First-principles data

[DFT (LDA)] Nb5W4Co (P4/mmm), +3% (100) biaxial strain (remark: not the ground state; doubtful): calculated Eg = 0.00 eV
[PBEsol+DMFT] MnGaAl3 (Imma): calculated Eg = 0.00 eV
[TM] α-nitrogen (N), under 8 GPa pressure: calculated Eg = 6.38 eV [experiment: N2 (Pa-3): optical gap = 8.5 eV (film, 6 K, VUV absorption)]
[B3PW91] C2H5Cl (P21/c), under 2 GPa pressure: calculated Eg = 7.43 eV
[r2SCAN+SOC] B2AsBi (R3m) (remark: doubtful: the gap is so narrow that the bands may be crossed or inverted): calculated Eg = 0.05 eV
[DFT-r2SCAN] Ru6Sn5P (Immm): calculated Eg = 0.00 eV
[PBEsol+D3(BJ)] Mg2PbZnTe4 (Pm), under uniaxial strain of +1.5% in the [100] direction: calculated Eg = 0.72 eV
[GW (G0W0 from r2SCAN)] Pb2HfZrO6 (P4/mmm): calculated Eg = 2.79 eV
[DFT-HSE06] Mn3Co3Ni2 (Immm), +3% equibiaxial strain in (100), other strain components zero: calculated Eg = 0.00 eV
[DFT (LDA)] SnBiO4 (I-4m2): calculated Eg = 0.00 eV
[BLYP] ScAgSn2Se4 (P-1), P2/m ordered phase: calculated Eg = 0.20 eV
[HSEsol] Ti3Co2Cu (P4/mmm), shear strain of +2.25% between the [001] and [100] directions: calculated Eg = 0.00 eV
[r2SCAN-L] MgInSnSb (P4mm), +0.75% uniaxial strain along [001]: calculated Eg = 0.00 eV
[SCAN] Y2TaNbSn2 (P-4m2): calculated Eg = 0.00 eV
[r2SCAN+D3(BJ)] NOClF4 (I4cm), under 1 GPa pressure: calculated Eg = 2.36 eV
[DFT-PBEsol] Pb4ZnS4Se (R3m): calculated Eg = 0.69 eV
[AM05] Ca2IrZnC (P4/mmm): calculated Eg = 0.00 eV
[DFT-PBEsol] Ta5W4Al (P4/mmm): calculated Eg = 0.00 eV
[DFT-HSE06] L12 Pt3Ag (Pm-3m), under uniaxial strain of +0.75% in the [111] direction: calculated Eg = 0.00 eV
[DFT-HSE06] α-PbO2-type GeO2, -1% (010) biaxial strain: calculated Eg = 4.25 eV [experiment: unstrained GeO2 (rutile, P42/mnm): band gap = 4.68 eV (10 K, optical absorption)]
[LAK] MgCd3Po4 (P-43m): calculated Eg = 0.21 eV
[r2SCAN+rVV10] LaRuPb (P4/nmm), with the lattice vectors of LaRuGe: calculated Eg = 0.00 eV
[DFT-HSE06] MnNi2InN (P4/mmm): calculated Eg = 0.00 eV
[HISS] MnCo (Pnma): calculated Eg = 0.00 eV